Calculated properties

| formula | symmetry | case | functional | remark | bulk modulus K [GPa] | expt. |
|---|---|---|---|---|---|---|
| fluorite-type SnO2 | Fm-3m | on the lattice of ZrO2 | rigid-ion Morse (force field) | - | 219 | unstrained SnO2 (P42/mnm): bulk modulus = 205 GPa |
| IrCo3Si4 | R3 | - | PBE | - | 226 | - |
| L12-ordered Fe3Pd | - | - | PBEsol | - | 184 | - |
| MgSnS2 | P4/mmm | - | PBE | - | 60 | - |
| ordered Ge0.125Si0.875 | I-42m | - | PET-MAD-S 1.6 (machine-learned potential) | - | 85 | - |
| AlSb | - | - | PBEsol+D3(BJ) | - | 58 | bulk modulus = 58.2 GPa |
| ordered Sn0.1Ge0.1Si0.8 | R3m | - | GFN1-xTB (tight binding) | - | 78 | - |
| HfPtS4 | P2/m | - | LDA | - | 49 | - |
| In3AlO6 | R3 | - | SevenNet-0 (machine-learned potential) | - | 160 | - |
| CTa2 | P-3m1 | lattice parameters set to CV2 values | PBEsol | - | 654 | - |
| Ge2SnN4 | Cc | - | PBEsol | - | 137 | - |
| ordered InTe0.25Se0.5S0.25 | P3m1 | - | MACE-MPA-0+D3(BJ) (machine-learned potential) | - | 26 | - |
| alpha-Pa | - | - | r2SCAN+SOC | - | 100 | bulk modulus = 118 GPa (Pa-I, body-centered tetragonal, 298 K, isothermal, Birch-Murnaghan fit, high-pressure X-ray diffraction) |
| Ca2GeO4 | P21/c | - | rigid-ion Morse (force field) | - | 69 | - |
| FeMnNi | Fmm2 | - | MEAM (force field) | - | 161 | - |
| MoMnNi2 | P4/mmm | - | SevenNet-0 (machine-learned potential) | not the ground state; doubtful: it relaxed to a cell whose proportions differ from the given one's by over 8% | 142 | - |